At the SevenNet-l3i5 (machine-learned potential) level, Mn2BaP2 [P-3m1, no. 164] shows a volume of 19.7 Å³ per atom. Measurements on Mn2BaP2 (I4/mmm) find a volume of 21.29 Å³/atom (diffraction).

At the r2SCAN+D3(BJ) level, Ga3InSe4 [P3m1, no. 156] shows a volume of 25.6 Å³ per atom.

At the DFT (r2SCAN) level, MgGeSb2 [R3m, no. 160] shows a volume of 32.0 Å³ per atom.

At the DFT (PBEsol) level, Ga5InP3As3 [Cm, no. 8] ((001) in-plane biaxial strain of -0.75%) shows a volume of 22.0 Å³ per atom.

At the DFT (PBEsol) level, LaB6 (lanthanum hexaboride) [Pm-3m, no. 221] (uniaxial strain ε = +1.5% along [001]) shows a volume of 10.2 Å³ per atom. When unstrained LaB6 (Pm-3m) is measured, the volume is 10.26 Å³/atom (diffraction).

At the DFT (PBEsol) level, Ta2O5 (ditantalum pentoxide) [Cmmm, no. 65] shows a volume of 13.8 Å³ per atom. As measured, Ta2O5 (Pmmm) has a volume of 12.73 Å³/atom (diffraction).

At the rev-vdW-DF2 level, ReWS4 [P-6m2, no. 187] shows a volume of 17.8 Å³ per atom.

At the revTPSS level, Mg4SnSiO8 [P3m1] (+1.5% uniaxial strain along [0001]) shows a volume of 11.5 Å³ per atom.

According to Stillinger-Weber (force field), ZnS (zinc monosulfide) [P3m1, no. 156] (uniaxial strain ε = +1.6% along [1-100]) has a volume of 19.8 Å³ per atom. Experiment gives unstrained ZnS (4-layer polytype, P63mc) a volume of 19.81 Å³/atom (diffraction).

At the DFT-LDA level, SnGaInMgN4 [Pm, no. 6] shows a volume of 13.4 Å³ per atom.

At the DFT (PBEsol) level, Au4VO4 [I-42m] (+1% uniaxial strain along [001]) shows a volume of 14.9 Å³ per atom.

At the DFT-LDA level, Li4Ag3NaS4 [P-43m, no. 215] shows a volume of 17.1 Å³ per atom.